Within r2SCAN+rVV10, PtHfNa2Sb2 (P-4m2) is found to have a formation energy per atom of -0.63 eV per atom.
Within r²SCAN, Ba3CaTb8Pd4O20 (Pnc2) is found to have a formation energy per atom of -2.96 eV per atom.
Within GGA-PBEsol, BiRhLa (Pnma) is found to have a formation energy per atom of -0.77 eV per atom.
Pb2BI7 (P1) was studied in r2SCAN+rVV10, where its formation energy per atom equals -0.43 eV per atom.
Within r²SCAN, Ni4LaCa (F-43m) is found to have a formation energy per atom of -0.20 eV per atom.
Within GGA-PBE, BiCaBa (I4/mmm) is found to have a formation energy per atom of -0.86 eV per atom.
Within r²SCAN, CoSmO3 perovskite is found to have a formation energy per atom of -2.56 eV per atom.
Ir3BaLi2 (P6/mmm) was studied in GGA-PBE, where its formation energy per atom equals -0.13 eV per atom.
BaMo2As2 (P-3m1) was studied in r²SCAN, where its formation energy per atom equals -0.44 eV per atom.
YScGe3S (Cmcm) was studied in r²SCAN, where its formation energy per atom equals -1.04 eV per atom.
CuErBaS3 (Cmcm) was studied in r²SCAN, where its formation energy per atom equals -2.00 eV per atom.
Zn2SiSe4 (I-4) was studied in r2SCAN+rVV10, where its formation energy per atom equals -0.68 eV per atom.
InNi4Y (F-43m) was studied in r²SCAN, where its formation energy per atom equals -0.36 eV per atom.
In4Pt6B (R-3m) was studied in r²SCAN, where its formation energy per atom equals -0.53 eV per atom.
Within r²SCAN, ZnSc3O (Pm-3m) is found to have a formation energy per atom of -1.52 eV per atom.
BaTlOBr (P21/m) was studied in r2SCAN+rVV10, where its formation energy per atom equals -1.95 eV per atom.
CaPo (F-43m) was studied in r2SCAN+rVV10, where its formation energy per atom equals -1.31 eV per atom.
As measured, NbOCl2 (C2) has a formation enthalpy of -185.1 kcal/mol (298 K). NbOCl2 (C2) was studied in r2SCAN+rVV10, where its formation energy per atom equals -2.13 eV per atom.
Pb2ZnB2O6 (R-3) was studied in vdW-DF3-opt2, where its formation energy per atom equals -1.89 eV per atom.
InRuY (Pnma) was studied in r²SCAN, where its formation energy per atom equals -0.42 eV per atom.
Within r²SCAN, BiAuW2O8 (C2/c) is found to have a formation energy per atom of -1.77 eV per atom.
Pr2Rh3Ge5 (Ibam) was studied in r²SCAN, where its formation energy per atom equals -0.86 eV per atom.
Measurements on ScRu (Pm-3m) find a formation enthalpy of -89 kJ/mol (powder, direct synthesis calorimetry). B2 ScRu (Pm-3m) was studied in GGA-PBE, where its formation energy per atom equals -0.51 eV per atom.
As measured, PbO2 (P42/mnm) has a formation enthalpy of -277 kJ/mol (tetragonal). Within r2SCAN+rVV10, rutile PbO2 is found to have a formation energy per atom of -1.02 eV per atom.